We ran HSE06@PBE on a 2D sheet of ordered GeS0.5Se0.5 and found that its computed band gap is 1.8 eV. When PdPtGeSi (space group P21/m, no. 11) (+1% biaxial strain in the (001) plane, other dimensions held) is calculated with PBE, the computed band gap is 0.0 eV. When Hf2ZrSnO8 (space group Pmm2) is calculated with r²SCAN, the computed band gap is 3.2 eV. When tetragonal HfO2 (+3% biaxial strain in the (001) plane) is calculated with PBEsol, the computed band gap is 4.0 eV. As measured, unstrained HfO2 (amorphous) has a band gap of 5.7 eV (electron energy loss spectroscopy). When WGeSi (space group C2/m, no. 12) (+1.2% biaxial strain in the (010) plane) is calculated with PBEsol, the computed band gap is 0.0 eV. When KO3Cl phase II (space group R3m, no. 160) is calculated with PBEsol, the computed band gap is 5.0 eV. Experiment gives KO3Cl (P21/m) a band gap of 8.0 eV (reflection and photoemission yield spectra). When SnNaP (space group P63mc, no. 186) is calculated with PBE0, the computed band gap is 1.8 eV. Experiment gives it an optical gap of 0.95 eV (from a Tauc plot for an indirect gap, at an unstated temperature, by diffuse reflectance). When ordered Sn0.5Si0.5O2 (space group I-4m2, no. 119) is calculated with mBJ, the computed band gap is 3.9 eV.